First-principles data

- B2 NiMn, at a pressure of 5 GPa: DFT-PBEsol volume per atom 11.5 Å³/atom [observed: NiMn (Pm-3m) at ambient pressure: volume = 13.23 Å³/atom (diffraction)]
- NbHf2C2N (P3m1): MACE-MPA-0 (machine-learned potential) volume per atom 11.9 Å³/atom
- Zn2SnGeO6 (R3, rhombohedral), uniaxial [0001] strain of -1%: SevenNet-0 (machine-learned potential) volume per atom 11.1 Å³/atom
- CdZnS2 (P3m1, trigonal): revPBE directional harmonic mean hole mass ⟨1/mh*⟩⁻¹ 0.543 mₑ
- NaAg2 (Fd-3m, cubic): SevenNet-l3i5 (machine-learned potential) E_form -0.09 eV/atom
- ZrTa2Si6 (C222, orthorhombic), (010) plane strained biaxially by -2.4%: DFT-PBEsol density of states N(E) averaged over approximately EF ± 0.2 eV 0.209 states/eV per atom
- TiReGe (P-62m, hexagonal), uniaxial [11-20] strain of -1%: DFT-PBE volume per atom 15.2 Å³/atom
- Nb2Si2Ge3C (Fmm2, orthorhombic): DFT-PBE DOS at the Fermi level 0.640 states/eV per atom